Calculated properties

According to r2SCAN+rVV10, Bi3NbO5 in P21/c has a ρ_calc of 8.57 g/cc, a decomposition energy ΔEd (compound minus competing phases) of 61 meV per atom, a cohesive energy of 4.95 eV atom⁻¹ and a DOS at EF of 0.08 per eV per atom.

Measurements on CoF2 (P42/mnm) find a density of 4.46 g/cm³ (298 K). According to r2SCAN+U, CoF2 in Pbcn has a ρ_calc of 4.65 g/cc.

According to r2SCAN+U+rVV10, Co3 Mo1 O8 Te1 in P2_12_12 has a maximum local moment m_max of 2.57 Bohr magnetons, a μ_0M_s of 0.00 T and an energy advantage of parallel spin alignment over the best alternative arrangement of -40 meV per magnetic atom.

According to r2SCAN meta-GGA, Cr1 Mo5 S8 Tb1 in P1 has a volume of 18 Å³/atom.

At the r2SCAN meta-GGA level, Sc4Ti2CO3N2 in P-3m1 shows a bulk modulus K of 207 GPa.

According to r2SCAN meta-GGA, F6 Mo1 Na3 in P2_1/c has a volume of 13 Å³/atom.

At the r2SCAN meta-GGA level, Ca1 Ru1 Sb2 Te6 in Pmc2_1 shows a magnetic moment per atom of 0.0 μB per atom.

According to r2SCAN+rVV10, Cd3 O5 Te1 in P-1 has a formation energy from the elements of -1.2 eV atom⁻¹.

At the PET-MAD, harmonic, on a structure that the potential relaxed and DFT didn't level, Mg2 O5 Y2 in P-3m1 shows a MLIP-predicted lowest ω_opt(Γ) (< 0 if imaginary) of 18 1/cm, a maximum phonon frequency at Γ from a machine-learned interatomic potential (no NAC) of 742 1/cm, a lowest phonon frequency at cell-doubling wavevectors from a machine-learning potential (negative if imaginary) of 9 1/cm, a largest imaginary phonon frequency from a machine-learning potential (given as negative, 0 if none) of 0 1/cm, a highest phonon wavenumber calculated with a machine-learning force field of 742 1/cm and a mean phonon frequency ⟨ω⟩ (MLIP) of 352 1/cm.

As measured, Cu1 Fe1 O2 (delafossite, rhombohedral, R-3m) has a saturation moment per atom of 1.25 μB (powder, in a saturating field, 8 K, pulsed-field magnetization). As measured, Cu1 Fe1 O2 (R-3m) has an ordered moment of 4.4 μB (for Fe, by neutron diffraction). At the HSE06 hybrid DFT level, Cu1 Fe1 O2 in P3_221 shows a maximum local moment m_max of 3.78 Bohr magnetons and a μ_0M_s of 0.00 T.

At the r2SCAN meta-GGA level, the (20-1) surface of Ce2MnSe4 in P21 shows a surface formation energy of 0.5 J/m^2.

According to r2SCAN+U, Fe3 O8 V2 in Cmce (remark: the magnetic order is undecided) has a maximum local moment m_max of 3.45 Bohr magnetons, a μ_0M_s of 0.94 T and an energy advantage of parallel spin alignment over the best alternative arrangement of 0.0 meV per magnetic atom.

At the r2SCAN meta-GGA level, AgAu2O4 in Cmmm shows a volume of 16 Å³/atom.

At the r2SCAN meta-GGA level, Cu1 Ga1 Ti6 in Pm-3 shows a ρ_calc of 5.55 g/cc, a decomposition energy ΔEd (compound minus competing phases) of 20 meV per atom, a cohesive energy of 4.55 eV atom⁻¹ and a DOS at EF of 0.85 per eV per atom.

At the r2SCAN meta-GGA level, F7 In1 Pd2 in P2_1/c shows a calculated smallest valence-to-conduction band separation at the same k-point of 0.63 eV.

At the r2SCAN meta-GGA level, Ge1 O4 Si1 in P-42_1m shows a volume of 9 Å³/atom.

At the r2SCAN meta-GGA level, Cr4MnAl2 in I4/mmm shows a formation energy from the elements of -0.1 eV atom⁻¹.

According to r2SCAN meta-GGA, Li1 S4 Sc1 Zn2 in R-3m has a volume of 19 Å³/atom.

At the r2SCAN meta-GGA level, O6 Ru1 Y2 Zn1 in P2_1/m shows a formation energy from the elements of -2.6 eV atom⁻¹.

According to r2SCAN+rVV10, B1 Be2 N1 O6 in P1 has a volume of 11 Å³/atom.

According to LDA+U, Mn3 O8 V2 in Cmce has a spin-spiral wave vector magnitude q from the generalized Bloch theorem of 0 ° per nm.

According to r2SCAN+U, Fe3(BO3)2 in Pnnm has a bulk modulus K of 144 GPa.

At the r2SCAN meta-GGA level, Al1 O4 Sb1 Sr1 in P2_1/c shows a calculated band-gap energy of 2.1 eV.

At the r2SCAN+U level, Fe1 In1 O4 Zn1 in P4/mmm shows a magnetic moment per atom of 0.0 μB per atom.